Computed values

According to HSE06 hybrid DFT, the (111) surface plane of cubic diamond (C) (10.3-Å-thick slab passivated with hydrogen) has a calculated band gap of 3.38 eV. Experiment gives bulk C (diamond, Fd-3m) a band gap of 5.3 eV (300 K).
At the DFT-LDA level, CuAl4 (space group Immm) shows a calculated band gap of 0.00 eV.
At the r2SCAN meta-GGA level, the (100) surface plane of monoclinic gallium aluminum sulfide GaAlS3 (space group C2/m) (15.1-Å-thick slab) shows a calculated band gap of 1.36 eV.
According to r2SCAN+rVV10, α-HfNBr has a calculated band gap of 2.51 eV.
At the GGA-PBEsol level, orthorhombic ordered In0.8Al0.2Sb (space group Imm2) shows a calculated band gap of 0.00 eV.
According to GGA-PBE, a (110)-oriented film of intermetallic PtGa (~10 Å thick, outermost Ga replaced by Al) has a calculated band gap of 0.00 eV.
At the HSE06@PBE level, orthorhombic ordered Hf0.5Zr0.5O2 (space group Cmmm) shows a calculated band gap of 5.54 eV.
At the HSE06@PBE level, cubic ordered CdTe0.75S0.25 (space group P-43m) shows a calculated band gap of 1.34 eV.
According to HSE06@PBE, an ultrathin sheet of rhombohedral lead tin iodide PbSnI6 (space group R3) (2-layer-thick film) has a calculated band gap of 1.45 eV.
According to r2SCAN+D4, the (100) surface plane of tetragonal Cd2ZnS2Se (space group I-4m2) (8.1-Å-thick slab) has a calculated band gap of 1.95 eV.
According to GGA-PBEsol, an ultrathin sheet of lead bromide PbBr2 has a calculated band gap of 2.69 eV.
At the PBE0 level, the (11-20) surface of In2CS (space group R3m) (9.6 Å film) shows a calculated band gap of 1.48 eV.
At the HSE06 hybrid DFT level, the (110) surface plane of tetragonal ordered Sc0.5Al0.5N (space group P4/mmm) (8.5-Å-thick slab) shows a calculated band gap of 2.55 eV.
According to PBE+D3(BJ), an ultrathin sheet of triclinic manganese sulfide MnS2 (space group P-1) (1-layer-thick film) has a calculated band gap of 0.72 eV. Measurements on bulk MnS2 (Pa-3) find a band gap of 2.0 eV (approximate value quoted from Zhou et al.).
According to GW (G₀W₀@PBE), α-quartz SiO2 (space group P3121) has a calculated band gap of 8.83 eV. As measured, it has a band gap of 9.0 eV (quartz, approximate).
At the HSE06@PBE level, the (11-20) surface of Ge3Si (space group R3m) (5.9 Å film, hydrogen-capped) shows a calculated band gap of 2.11 eV.